DFT results

With PBE, we obtain for tetragonal ZrNbN2 in P4/mmm, #123 (under uniaxial strain of +1.5% in the [100] direction) a near-Fermi-level density of states (DOS, window half-width ≈ 0.2 eV) of 0.467 states/eV per atom, a strain energy of 2.438 meV per atom and an applied uniaxial stress (σ > 0 for tension) of 4.583 GPa.

With PBE, we obtain for cubic MnRh2Ti in Fm-3m, #225 a near-Fermi-level density of states (DOS, window half-width ≈ 0.2 eV) of 0.332 states/eV per atom, an average vF of 3.753 10⁵ m/s, a spin polarisation in the vicinity of the Fermi level of -16.61 % and a largest atomic spin magnetic moment of 3.707 μB.

With MS2, we obtain for monoclinic CaHfRu4Ge4 in C2/m, #12 (+1.2% shear deformation between [001] and [010]) a near-Fermi-level density of states (DOS, window half-width ≈ 0.2 eV) of 0.490 states/eV per atom.

With r2SCAN, we obtain for rhombohedral Mn2Ir4HgGe in R-3m, #166 a near-Fermi-level density of states (DOS, window half-width ≈ 0.2 eV) of 0.495 states/eV per atom, a spin polarisation in the vicinity of the Fermi level of 71.88 % and a largest atomic spin magnetic moment of 3.738 μB.

Calculations on Ag4PdNiSn2 in Pm with PBE+rVV10L yield a near-Fermi-level density of states (DOS, window half-width ≈ 0.2 eV) of 0.407 states/eV per atom.

Calculations on monoclinic SnCdSSe in Pm, #6 ((001)-plane biaxial strain: +1.5%) with optB88-vdW yield a near-Fermi-level density of states (DOS, window half-width ≈ 0.2 eV) of 0.055 states/eV per atom.

With AM05, we obtain for AgInBi2 in Immm a near-Fermi-level density of states (DOS, window half-width ≈ 0.2 eV) of 0.455 states/eV per atom and an average vF of 8.701 10⁵ m/s.

Calculations on cubic K2LiMnF6 in Fm-3m, #225 with r2SCAN+rVV10 yield a near-Fermi-level density of states (DOS, window half-width ≈ 0.2 eV) of 0.445 states/eV per atom, a spin polarisation in the vicinity of the Fermi level of 100 % and a largest atomic spin magnetic moment of 3.743 μB.

With PBE, we obtain for tetragonal MnGe4Se2Te3 in I4mm, #107 (remark: doubtful) a near-Fermi-level density of states (DOS, window half-width ≈ 0.2 eV) of 0.077 states/eV per atom and a spin polarisation in the vicinity of the Fermi level of 27.66 %.

Calculations on wurtzite manganese mononitride with PBEsol yield a near-Fermi-level density of states (DOS, window half-width ≈ 0.2 eV) of 0.790 states/eV per atom, an average vF of 2.779 10⁵ m/s, a spin polarisation in the vicinity of the Fermi level of -41.57 % and a largest atomic spin magnetic moment of 1.081 μB. Experimentally, MnN (theta-MnN, tetragonally distorted NaCl type, I4/mmm) has an ordered moment of 3.3 μB (for Mn, 300 K, neutron powder diffraction).

With LDA, we obtain for rhombohedral bismuth ferrite in R3m, #160 a near-Fermi-level density of states (DOS, window half-width ≈ 0.2 eV) of 0.494 states/eV per atom, a spin polarisation in the vicinity of the Fermi level of -55.68 % and a largest atomic spin magnetic moment of 3.109 μB. In the lab, BiFeO3 (R3c) shows an ordered moment of 3.9 μB (for Fe, give or take 0.2, including the spin that spreads onto neighbouring oxygen, at 5 K, by inelastic neutron scattering, on a single crystal).

Calculations on trigonal Ti4Al2CN in P-3m1, #164 (biaxially strained by -3.6% in the (10-10) plane, cell otherwise fixed) with PBEsol yield a near-Fermi-level density of states (DOS, window half-width ≈ 0.2 eV) of 0.426 states/eV per atom and an average in-plane stress (tensile positive) of -16.49 GPa.

Calculations on tetragonal Nb4IrCu3 in P4/mmm, #123 with revPBE yield a near-Fermi-level density of states (DOS, window half-width ≈ 0.2 eV) of 0.784 states/eV per atom.

With optB88-vdW, we obtain for rock-salt HfN in Fm-3m a near-Fermi-level density of states (DOS, window half-width ≈ 0.2 eV) of 0.309 states/eV per atom and an average vF of 10.85 10⁵ m/s.

With r2SCAN, we obtain for trigonal Hf2NbO6 in P-3m1, #164 ((0001)-plane biaxial strain: +1.5%) a near-Fermi-level density of states (DOS, window half-width ≈ 0.2 eV) of 0.724 states/eV per atom and an average in-plane stress (tensile positive) of 4.253 GPa.

With SCAN, we obtain for cubic NbTi in Pm-3m, #221 a near-Fermi-level density of states (DOS, window half-width ≈ 0.2 eV) of 1.961 states/eV per atom, an average vF of 3.911 10⁵ m/s, a C11 of 164.9 GPa, a C12 of 124.8 GPa and a C44 of -8.09 GPa.

Calculations on trigonal PdPtAsI in P3m1, #156 with PBEsol yield a near-Fermi-level density of states (DOS, window half-width ≈ 0.2 eV) of 0.652 states/eV per atom.

Calculations on rhombohedral Hf5CAs4 in R-3m, #166 with SCAN yield a near-Fermi-level density of states (DOS, window half-width ≈ 0.2 eV) of 0.358 states/eV per atom.

With LDA, we obtain for trigonal TaVS2Se2 in P3m1, #156 (lattice fixed to that of TaMoS2Se2) a near-Fermi-level density of states (DOS, window half-width ≈ 0.2 eV) of 0.751 states/eV per atom, a spin polarisation in the vicinity of the Fermi level of -15.99 % and a largest atomic spin magnetic moment of 0.645 μB.

Calculations on orthorhombic Ni3Zn3Ge2 in Pmm2, #25 (+3.38% shear deformation between [001] and [010]) with LDA+SOC yield a near-Fermi-level density of states (DOS, window half-width ≈ 0.2 eV) of 0.369 states/eV per atom, a strain energy of 2.253 meV per atom and a shear component of the stress tensor of 1.749 GPa.

With r2SCAN, we obtain for Ti2Ru3Al3 in P-4m2 (-1.6% biaxial strain in the (100) plane) a near-Fermi-level density of states (DOS, window half-width ≈ 0.2 eV) of 0.489 states/eV per atom.

With r2SCAN, we obtain for hexagonal WReSe4 in P-6m2, #187 a near-Fermi-level density of states (DOS, window half-width ≈ 0.2 eV) of 0.358 states/eV per atom, a spin polarisation in the vicinity of the Fermi level of 86.97 % and a largest atomic spin magnetic moment of 0.933 μB.

With GFN1-xTB (tight binding), we obtain for orthorhombic tungsten trisulfide in Imma, #74 ((010)-plane biaxial strain: -1%) a near-Fermi-level density of states (DOS, window half-width ≈ 0.2 eV) of 0.428 states/eV per atom, a strain energy of 2.051 meV per atom and an average in-plane stress (tensile positive) of -2.018 GPa.

With SCAN, we obtain for AlB2-type vanadium diboride in P6/mmm, #191 a near-Fermi-level density of states (DOS, window half-width ≈ 0.2 eV) of 0.381 states/eV per atom and an average vF of 5.093 10⁵ m/s.

With WC, we obtain for hexagonal Y3TiO6 in P-62m, #189 a near-Fermi-level density of states (DOS, window half-width ≈ 0.2 eV) of 0.454 states/eV per atom, a spin polarisation in the vicinity of the Fermi level of 72.43 % and a largest atomic spin magnetic moment of 0.488 μB.

Calculations on a free-standing 2D crystal of WSn2S6 with revPBE (remark: doubtful) yield a near-Fermi-level density of states (DOS, window half-width ≈ 0.2 eV) of 0.414 states/eV per atom.

Calculations on trigonal RhCuAl in P3m1, #156 (at 9 gigapascals) with PBEsol+SOC yield a near-Fermi-level density of states (DOS, window half-width ≈ 0.2 eV) of 0.440 states/eV per atom and an average vF of 5.635 10⁵ m/s.

Calculations on trigonal ZrMoN2 in P-3m1, #164 with r2SCAN+rVV10 yield a near-Fermi-level density of states (DOS, window half-width ≈ 0.2 eV) of 0.305 states/eV per atom and an average vF of 3.673 10⁵ m/s.

Calculations on orthorhombic MgMn5Ir2 in Amm2, #38 with LAK yield a near-Fermi-level density of states (DOS, window half-width ≈ 0.2 eV) of 0.693 states/eV per atom, a spin polarisation in the vicinity of the Fermi level of -2.28 % and a largest atomic spin magnetic moment of 3.786 μB.

With PBEsol, we obtain for orthorhombic Pd2NiSi6 in Immm, #71 a near-Fermi-level density of states (DOS, window half-width ≈ 0.2 eV) of 0.292 states/eV per atom.

Calculations on alpha-molybdenum diboride with BLYP yield a near-Fermi-level density of states (DOS, window half-width ≈ 0.2 eV) of 0.549 states/eV per atom and an average vF of 5.870 10⁵ m/s.

With LDA, we obtain for trigonal GaAl2 in P-3m1, #164 a near-Fermi-level density of states (DOS, window half-width ≈ 0.2 eV) of 0.376 states/eV per atom and an average vF of 13.60 10⁵ m/s.